Calculated properties

Q: What does r2SCAN give for MoNbW4 (010) in Amm2 (7.9 Å film)?
A: The surface energy γ is 3.9 J/m^2.

Q: What does r2SCAN give for AgAlSe2 (silver aluminum selenide) in Pna2_1?
A: The volume per atom is 25 A^3/atom.
Measurements on AgAlSe2 (I-42d) find a volume of 23.83 Å³/atom (diffraction).

Q: What does HSE06 give for a neutral oxygen vacancy (VO) (site 2 of 4) in ordered Mg0.125Zn0.875O in C2 (32-atom cell, from the pure elements) (remark: doubtful: it includes the strain energy of another functional's geometry)?
A: The E_form is 4.0 eV.

Task: estimate the SCAN result for Ag6AsPSe8 in Pm.
Answer: harmonic mean of the directional hole effective masses 1.065 mₑ

Task: estimate the HISS+SOC result for Be2Te3Zn (010) in Cc (18.3 Å film).
Answer: conduction band minimum below the vacuum level 3.1 eV

Task: estimate the rev-vdW-DF2 result for Ba substituting for Sr in Sr2CaAl9 in R-3m (1 in 8) (remark: doubtful: it includes the strain energy of another functional's geometry).
Answer: energy of substitution 0.2 eV

Q: What does SevenNet-l3i5 (machine-learned potential) give for K2CuCoH6 in P-3m1?
A: The K0 is 25 GPa.

Task: estimate the r2SCAN result for AlNi6Ti5 (001) in Immm (12.0 Å film).
Answer: vacuum work function 4.0 eV

Q: What does HSE03 give for the (001) surface of orthorhombic CaZrO3 in Pnma (8.3 Å film)?
A: The computed direct gap Eg,dir is 5.052 eV.

Q: What does PBEsol give for silicon-site chromium (CrSi) in β-cristobalite silica in I-42d (1 in 16)?
A: The energy of substitution is 4.1 eV.

Task: estimate the vdW-DF2 result for Ba2Zn2Al in C2/m (remark: doubtful: it includes the strain energy of another functional's geometry).
Answer: E_form -0.3 eV/atom

Q: What does r2SCAN+SOC give for aluminum-site germanium (GeAl) in Al2Ni3Sr in P6/mmm (1 in 12)?
A: The D(E) averaged from about 0.4 eV below to about 0.4 eV above EF is 0.439 states/eV per atom.

Task: estimate the r2SCAN result for neutral antisite indium on the platinum sublattice (InPt) (next to 6 In and 2 Pt) in In4Pt3 in R-3m (28-atom cell, In-rich).
Answer: E_form -0.4 eV

Task: estimate the MACE-MPA-0 (machine-learned potential) result for a neutral Al interstitial in In2Al4P5Sb in P3m1 (36-atom cell, from the pure elements).
Answer: E_form 2.1 eV

Task: estimate the PBEsol result for AlAu2Ca (11-20) in R-3m (4.5 Å film) (remark: doubtful).
Answer: D(E) averaged from about 0.2 eV below to about 0.2 eV above EF 0.317 states/eV per atom

Q: What does LDA give for a neutral lutetium vacancy (VLu) in CdLuNi4 in F-43m (24-atom cell)?
A: The D(E) averaged from about 0.4 eV below to about 0.4 eV above EF is 1.099 states/eV per atom.

Task: estimate the LDA result for Se4Te2V3 in Cm.
Answer: computed electronic band gap 0.0 eV

Q: What does mBEEF give for the (010) surface of In4GaTe3Se2 in R3m (8.4 Å film)?
A: The D(E) averaged from about 0.2 eV below to about 0.2 eV above EF is 0.253 states/eV per atom.

Q: What does HSE06 give for a neutral cesium vacancy (VCs) (site 1 of 2) in Cs2GeSe4 in P-1 (28-atom cell) (remark: doubtful: the k-mesh, or the interpolation on it, may be too coarse)?
A: The computed widest gap in the density of states around EF is 2.514 eV.

Task: estimate the r2SCAN+rVV10 result for CuGaGe in F-43m (remark: doubtful).
Answer: D(E) averaged from about 0.4 eV below to about 0.4 eV above EF 0.311 states/eV per atom

Q: What does r2SCAN+SOC give for silicon-site germanium (GeSi) in PdScSi in Pnma (1 in 8)?
A: The D(E) averaged from about 0.4 eV below to about 0.4 eV above EF is 0.516 states/eV per atom.

Task: estimate the r2SCAN result for a neutral Ru interstitial in SrCoRuGe2 in I-4m2 (25-atom cell).
Answer: D(E) averaged from about 0.4 eV below to about 0.4 eV above EF 0.566 states/eV per atom

Q: What does optB86b-vdW give for a neutral Mg vacancy (site 1 of 3) in Mg6VFeO8 in P4/mmm (32-atom cell)?
A: The D(E) averaged from about 0.4 eV below to about 0.4 eV above EF is 0.299 states/eV per atom, the spin polarisation in the vicinity of the Fermi level is 25.15 %, the M_tot per cell is 12.28 μ_B and the maximum site-projected spin moment is 3.440 μ_B.

Task: estimate the PBEsol result for In2Ir3V in P4/mmm.
Answer: wavenumber of the lowest-lying optical phonon at the Brillouin zone centre (negative if imaginary) 49.91 cm-1